Simulation summary

PBEsol predicts that Nb2TiCN2 [P-3m1, #164] has a heat of formation of -1.28 eV atom⁻¹.

PBE+D3 predicts that ordered In0.75Ga0.25S [Cm, #8] (remark: doubtful: it includes the strain energy of another functional's geometry) has a heat of formation of -0.64 eV atom⁻¹.

LDA gives MgSiV2O8 [Amm2, #38] a heat of formation of -2.52 eV atom⁻¹.

PBEsol predicts that Sn3CO8 [Cmmm] has a heat of formation of -0.96 eV atom⁻¹.

PBEsol predicts that a 2D sheet of ReTiS2Se2 has a heat of formation of -0.83 eV atom⁻¹.

MACE-MPA-0 (machine-learned potential) gives Bi3Sn5 [R3m, #160] a heat of formation of 0.05 eV atom⁻¹.

LDA predicts that VGe2Sb [R3m, #160] has a heat of formation of 0.20 eV atom⁻¹.

r2SCAN gives ordered Sr0.5Ca0.5O [P4/mmm, #123] (remark: doubtful: it includes the strain energy of another functional's geometry) a heat of formation of -3.08 eV atom⁻¹.

LDA gives Zr2CO [Imma] a heat of formation of -2.01 eV atom⁻¹.

PBE gives CuNi [Cmmm, #65] (remark: doubtful: it includes the strain energy of another functional's geometry) a heat of formation of 0.09 eV atom⁻¹.

LDA gives ordered Sn2.5Ge0.5C2 [P3m1, #156] (remark: doubtful: it includes the strain energy of another functional's geometry) a heat of formation of 0.79 eV atom⁻¹.

r²SCAN+D3(BJ) predicts that ordered AlSe0.75S0.25 [P3m1, #156] has a heat of formation of -0.87 eV atom⁻¹.

PBEsol gives VHfB2 [Pmc21, #26] a heat of formation of -0.78 eV atom⁻¹.

AM05 predicts that ordered In0.5Al0.5N [I-42d, #122] (remark: doubtful: it includes the strain energy of another functional's geometry) has a heat of formation of -0.62 eV atom⁻¹.

PBE gives rock-salt vanadium carbide [Fm-3m, #225] a heat of formation of -0.50 eV atom⁻¹. When it is measured, the formation enthalpy is -102.6 kJ/mol (NaCl type).

MACE-MPA-0 (machine-learned potential) gives BaSiSO6 [F-43m, #216] a heat of formation of -1.38 eV atom⁻¹.

r2SCAN predicts that HfMoSi2C4 [P3m1] has a heat of formation of -0.02 eV atom⁻¹.

PBE+D3 predicts that α-quartz SiO2 [P3221] has a heat of formation of -2.78 eV atom⁻¹. Measurements on it find a formation enthalpy of -910.7 kJ/mol (c II, 298.15 K, crystalline form stable below 848 K).

LDA gives platinum silicide [P63/mmc, #194] a heat of formation of -0.58 eV atom⁻¹. Measurements on PtSi (Pnma) find a formation enthalpy of -120 kJ/mol (298.15 K).

MS2 gives AlGaAsSb [I212121, #24] a heat of formation of -0.31 eV atom⁻¹.

SevenNet-l3i5 (machine-learned potential) predicts that Al3PAs2 [Imm2, #44] has a heat of formation of -0.55 eV atom⁻¹.

PBE predicts that In2GaAlO6 [R3] (remark: doubtful: it includes the strain energy of another functional's geometry) has a heat of formation of -1.90 eV atom⁻¹.

r²SCAN+D4 gives Hg3Rb5 [P3m1, #156] (remark: doubtful: it includes the strain energy of another functional's geometry) a heat of formation of -0.07 eV atom⁻¹.

LDA gives inverse perovskite strontium lithium hydride a heat of formation of -0.69 eV atom⁻¹.

rVV10 predicts that ZnLiCsF4 [P4/mmm, #123] has a heat of formation of -2.62 eV atom⁻¹.

PET-MAD-S 1.6+D3(BJ) (machine-learned potential) predicts that copper indium sulfide [R3m, #160] has a heat of formation of -0.63 eV atom⁻¹. Experiment gives CuInS2 (I-42d) a formation enthalpy of -222 kJ/mol (give or take 0.034, from 902 to 1,110 K, by Knudsen-cell mass spectrometry).

LDA predicts that VSn2NbS8 [P2/m] (remark: doubtful: it includes the strain energy of another functional's geometry) has a heat of formation of -0.73 eV atom⁻¹.

PBEsol gives VAsF [Cmmm, #65] (remark: not the ground state) a heat of formation of -1.13 eV atom⁻¹.

PET-OMat-S (machine-learned potential) predicts that Ni2IrTiSi8 [Cmmm, #65] has a heat of formation of -0.30 eV atom⁻¹.

r2SCAN predicts that barium chromate(V) [R-3m, #166] (remark: doubtful: it includes the strain energy of another functional's geometry) has a heat of formation of -2.70 eV atom⁻¹.

MACE-MPA-0 (machine-learned potential) gives Zn4SSeTe2 [Pm, #6] a heat of formation of -0.59 eV atom⁻¹.

vdW-DF-C09 predicts that ReSnS2Se2 [P3m1, #156] has a heat of formation of -0.19 eV atom⁻¹.